DFT results

Crystal, Symmetry, System, Theory, Remark, Result, experimental value
ZnN6, C2, +3% uniaxial strain along [100], PBEsol, without LO-TO splitting, highest optical phonon frequency at Γ 2219 cm⁻¹, -
BeZn5S6, P3m1, -, PBEsol, -, single-crystal elastic constant C13 47.20 GPa; single-crystal elastic constant C33 164.0 GPa; single-crystal elastic constant C44 30.82 GPa; Hill-averaged Poisson ratio 0.304; polycrystalline longitudinal sound velocity 5.699 km s⁻¹; polycrystalline shear wave velocity 3.021 km s⁻¹, -
HfZrTa2Si2, Fmm2, -, LDA (VWN), -, N(E) within ~0.2 eV of E_F 0.556 states/eV per atom, -
LuTaN2O, Ima2, -, PBEsol, -, harmonic mean of the directional hole effective masses 1.421 m_0; isotropic shear modulus μ (Hill approximation) 108.2 GPa; VRH-averaged elastic modulus E 280.3 GPa; Hill-averaged Poisson ratio 0.296; polycrystalline longitudinal sound velocity 5.796 km s⁻¹, -
BeZn2CdTe4, P-42m, -, PBEsol, -, single-crystal elastic constant C13 39.41 GPa; single-crystal elastic constant C33 69.06 GPa; single-crystal elastic constant C44 30.08 GPa; Hill-averaged Poisson ratio 0.300; polycrystalline longitudinal sound velocity 3.761 km s⁻¹; polycrystalline shear wave velocity 2.011 km s⁻¹, -
alpha-tungsten trioxide, P4/ncc, -1.5% uniaxial strain along [110], PBEsol, -, cell volume per atom 13.3 Å³ per atom, unstrained WO3 (P4/ncc): volume = 13.74 Å³/atom (diffraction)
WSi, P4/nmm, -, PET-OMAD-S (machine-learned potential), -, single-crystal elastic constant C44 192.9 GPa; Hill-averaged Poisson ratio 0.248; polycrystalline longitudinal sound velocity 5.766 km s⁻¹; polycrystalline shear wave velocity 3.337 km s⁻¹; Θ_D (elastic) 458.6 K, -
Co3TlAl2, P4/mmm, on the lattice of Co3GeAl2, PET-OMat-S (machine-learned potential), -, lowest Γ-point phonon frequency excluding acoustic modes (imaginary reported as negative) 120.1 cm⁻¹, -
open-framework silicon (Si24), -, "+1% biaxial strain in the (010) plane, other dimensions held", SevenNet-0 (machine-learned potential), -, strain energy per atom 2.132 meV atom⁻¹; direction-averaged in-plane stress σ_ip (positive for tension) 1.511 GPa, -
HfSeH2, R-3m, -2% biaxial strain in the (0001) plane, r²SCAN+D3(BJ), -, cell volume per atom 12.3 Å³ per atom, -
CdAl4As4Te, R3m, -, r²SCAN, -, calculated density 4.324 g/cm³; nearest-neighbor distance averaged over all atoms 2.499 angstrom; a-axis length 4.090 angstrom; c 51.49 angstrom; average distance from the Te site to its 4 nearest neighbors 2.740 angstrom, -
In3NPAs, Imm2, -, r²SCAN, without LO-TO splitting, highest optical phonon frequency at Γ 409 cm⁻¹, -
Cs2PbCl2At2, I4/mmm, -, PBEsol, -, average electron effective mass 0.31 m_0, -
Ga2AlSb3, C222_1, -, PET-OMat-S (machine-learned potential), -, ΔH_f -0.14 eV per atom, -
Ga3SbN2, Cmc2_1, -, PET-OMAD-S (machine-learned potential), -, "κ_l,avg (300 K) 14.70 W m-1 K-1; κ_l,avg (300 K, no isotope scattering) 15.14 W m-1 K-1", -
CsNaHgS2, I-4m2, -, WC, -, B_0 24 GPa, -